{"compound": "orthorhombic Ge1 O4 Si1", "space_group": "C2221, no. 20", "system": "biaxially strained by +3% in the (001) plane, cell otherwise fixed", "method": "DFT-PBEsol", "theoretical smallest direct gap [eV]": 4.282}
{"compound": "cubic TaC", "system": "under an applied pressure of 10 GPa", "method": "DFT-PBEsol", "electronic DOS in a window of about ±0.2 eV centered on the Fermi energy [states/eV per atom]": 0.305, "average vF [10⁵ m/s]": 9.814, "Drude plasma energy ħω_p averaged over directions [eV]": 8.443, "direction-averaged resistivity scaling figure of merit (ρ0λ) [10⁻¹⁶ Ω m²]": 6.845, "measured": "TaC (Fm-3m) at ambient pressure: plasma energy 7.9 eV (fit to optical phase data)"}